[HISS] AgC2N2H4S [P-1], Cd_Ag defect, 1 in every 6 substituted: calculated largest spacing between adjacent energy levels near the Fermi level = 2.183 eV, calculated HOMO-LUMO gap = 1.294 eV, total spin moment per cell = 1 Bohr magnetons, maximum local spin moment = 0.226 Bohr magnetons
[HISS] K4Ta3BiO12 [Im-3m]: calculated largest spacing between adjacent energy levels near the Fermi level = 3.101 eV, calculated HOMO-LUMO gap = 3.101 eV
[GW (G0W0@r2SCAN)] magnesium chromium vanadium sulfide (MgCr3VS8) [R3m], Ti_Cr defect, 1 in every 6 substituted: calculated largest spacing between adjacent energy levels near the Fermi level = 1.141 eV, calculated HOMO-LUMO gap = 1.141 eV
[r2SCAN+D4] ordered Cs0.5K0.5ClF [I4mm], neutral V_Cs defect, 30-atom host supercell: calculated largest spacing between adjacent energy levels near the Fermi level = 3.348 eV, calculated HOMO-LUMO gap = 0.000 eV
[r²SCAN] CsNaPH [P3m1], Ge_P defect, x_Ge = 11.1% (remark: doubtful: the run may have ended in a false, metastable or unconverged electronic or spin state): calculated largest spacing between adjacent energy levels near the Fermi level = 0.637 eV, calculated HOMO-LUMO gap = 0.000 eV
[HSE] nickel indium tantalum oxide (Ni2InTaO6) [R3]: calculated largest spacing between adjacent energy levels near the Fermi level = 4.460 eV, calculated HOMO-LUMO gap = 4.460 eV, maximum local spin moment = 1.727 Bohr magnetons
[DD-RSH-CAM] BaZrSiO5 [C2/c]: calculated largest spacing between adjacent energy levels near the Fermi level = 7.462 eV, calculated HOMO-LUMO gap = 7.462 eV
[r2SCANh] Ba2SeH2 [P-3m1]: calculated largest spacing between adjacent energy levels near the Fermi level = 2.896 eV, calculated HOMO-LUMO gap = 2.896 eV
[r2SCAN+D3(BJ)-ATM] ilmenite-type LN [R-3]: calculated largest spacing between adjacent energy levels near the Fermi level = 4.428 eV, calculated HOMO-LUMO gap = 4.428 eV; vs measured: LiNbO3 (R3c): optical gap 3.85 eV (single crystal, congruent composition, absorption edge at 322 nm)
[HSE] ordered Mg0.2Cd0.4Zn0.4Se [R3m], neutral Se_i defect, 40-atom host supercell: calculated largest spacing between adjacent energy levels near the Fermi level = 1.947 eV, calculated HOMO-LUMO gap = 1.947 eV
[LDA] α-As2Te3 [C2/m]: calculated largest spacing between adjacent energy levels near the Fermi level = 0.403 eV, calculated HOMO-LUMO gap = 0.403 eV; vs measured: band gap 0.46 eV (alpha, monoclinic)
[LDA] akimotoite (MgSiO3) [R-3], Ir substituting for Si, 1 in 14: calculated largest spacing between adjacent energy levels near the Fermi level = 3.389 eV, calculated HOMO-LUMO gap = 0.000 eV; vs measured: undoped MgSiO3 (enstatite, Pbca): band gap 8.8 eV (300 K, normal-incidence specular reflectance)